Simulation summary

Task: estimate the r2SCAN meta-GGA result for BaGeF6 (R-3m).
Answer: Hill shear modulus 28.56 GPa, Hill-averaged Young's modulus 74.15 GPa, elastic constant C11 107.9 GPa, elastic constant C12 43.81 GPa and elastic constant C13 29.31 GPa

Q: What does DFT (PBEsol) give for hexagonal SiSn (P-6m2)?
A: The Hill shear modulus is 37.27 GPa, the Hill-averaged Young's modulus is 93.15 GPa, the elastic constant C11 is 120.1 GPa, the elastic constant C12 is 38.12 GPa, the elastic constant C13 is 25.48 GPa and the elastic constant C33 is 139.5 GPa.

Q: What does PET-OMAD-S (machine-learned potential) give for tetragonal WSiC2 (P-4m2)?
A: The Hill shear modulus is 23.55 GPa, the Hill-averaged Young's modulus is 68.35 GPa, the elastic constant C11 is 347.1 GPa, the elastic constant C12 is 125.7 GPa, the elastic constant C13 is 201.1 GPa and the elastic constant C33 is 370.4 GPa.

Task: estimate the DFT (PBEsol) result for layered lithium cobalt dioxide (at a pressure of 15 GPa).
Answer: Hill shear modulus 119.2 GPa, Hill-averaged Young's modulus 304.0 GPa, elastic constant C11 455.3 GPa, elastic constant C12 163.4 GPa, elastic constant C13 136.3 GPa and elastic constant C33 297.4 GPa
Experiment gives LiCoO2 (R-3m) at ambient pressure a shear modulus of 80 GPa (pulse-echo ultrasound) and a Young's modulus of 198 GPa (pulse-echo ultrasound).